Cd4As3P5 (P2)
functional: hybrid DFT (HSE06)
calculated energy gap: 1.3 eV

Mg4ZnS2Se3 (Imm2)
functional: hybrid DFT (HSE06)
calculated energy gap: 3.6 eV

CdZn2Se3 (Cc)
functional: SCAN
calculated energy gap: 1.4 eV

RbCaSbI6 (P312)
functional: DD-r2SCANH
calculated energy gap: 4.1 eV

Hf3C2 (R-3m)
functional: DFT (r2SCAN)
calculated energy gap: 0.0 eV

Rh3In (P63/mmc)
functional: mBEEF
calculated energy gap: 0.0 eV

Ga2Al5As2Sb5 (R3m), uniaxial strain ε = +1.2% along [0001]
functional: Hartree-Fock
calculated energy gap: 6.1 eV

3R-MoSe2, (0001) in-plane biaxial strain of -1.2%
functional: rev-vdW-DF2
calculated energy gap: 0.9 eV
measured: MoSe2 (3-layer polytype, R3m): optical gap 1.51 eV (nanostructure, 2 layers, photoluminescence)

Al2Cu (Pmmm)
functional: optB86b-vdW
calculated energy gap: 0.0 eV
measured: Al2Cu (Al2Cu type, I4/mcm): band gap 0 eV (a metal, no gap)

SrCu (R-3m)
functional: hybrid DFT (HSE06)
calculated energy gap: 0.0 eV

zincblende InSb (F-43m)
functional: vdW-DF-cx
calculated energy gap: 0.0 eV
measured: band gap 0.17 eV (zincblende, 300 K)

Ga2AlN3 (I-4m2), under 5 GPa
functional: B3LYP
calculated energy gap: 4.4 eV
measured: Ga2AlN3 (alloy, P63mc): band gap 4.09 eV (film, photoluminescence peak)

TiSnO4 (Pmma), 2/2 SL
functional: r2SCAN0
calculated energy gap: 4.7 eV

ScAlN2 (R3m), ε_biax = +3% in the (0001) plane, all other strains zero
functional: WC
calculated energy gap: 2.8 eV

KLiHgS2 (I-4m2)
functional: TASK
calculated energy gap: 2.3 eV

TiTe2Se (P21/m)
functional: HSE12
calculated energy gap: 0.0 eV

tetragonal BaTiO3 (P4mm), -1.6% biaxial strain in the (110) plane
functional: DFT (LDA)
calculated energy gap: 1.8 eV
measured: unstrained BaTiO3 (P4mm): band gap 3.2 eV

NaBeSb (P-6m2)
functional: mTASK
calculated energy gap: 1.2 eV

Cs2PtF6 (Fm-3m)
functional: HSEsol
calculated energy gap: 5.0 eV

FrCs4HBr4 (I4/m), -1.5% uniaxial strain along [100]
functional: hybrid DFT (HSE06)
calculated energy gap: 3.8 eV

Ca2La2Ru (P4/mmm)
functional: hybrid DFT (HSE06)
calculated energy gap: 0.0 eV

InAlS2 (Cm)
functional: GW (G0W0@r2SCAN)
calculated energy gap: 1.8 eV

ScCuSnS3 (P21/m), with the lattice vectors of YCuSnS3
functional: HSEsol
calculated energy gap: 1.6 eV

V4Pt (R-3m)
functional: v2-sregTM
calculated energy gap: 0.0 eV

CaMnBrCl5 (P1)
functional: evGW0@r2SCAN
calculated energy gap: 3.6 eV

NaGaI4 (I-4)
functional: DFT-PBEsol
calculated energy gap: 2.8 eV

HfPt2 (Cmcm), with the lattice vectors of TaPt2
functional: hybrid DFT (HSE06)
calculated energy gap: 0.0 eV

In4S2Te3Se (P1)
functional: DD-RSH-CAM
calculated energy gap: 2.1 eV

Bi2O2S (C2/c)
functional: PBE0
calculated energy gap: 2.7 eV

Sr2Ru4Si3Ge (Amm2), under 2.5 GPa
functional: DFT (r2SCAN)
calculated energy gap: 0.0 eV

Hf2Cl4IBr3 (P1)
functional: GAM
calculated energy gap: 2.8 eV

MgHfCoGa (F-43m)
functional: hybrid DFT (HSE06)
calculated energy gap: 0.0 eV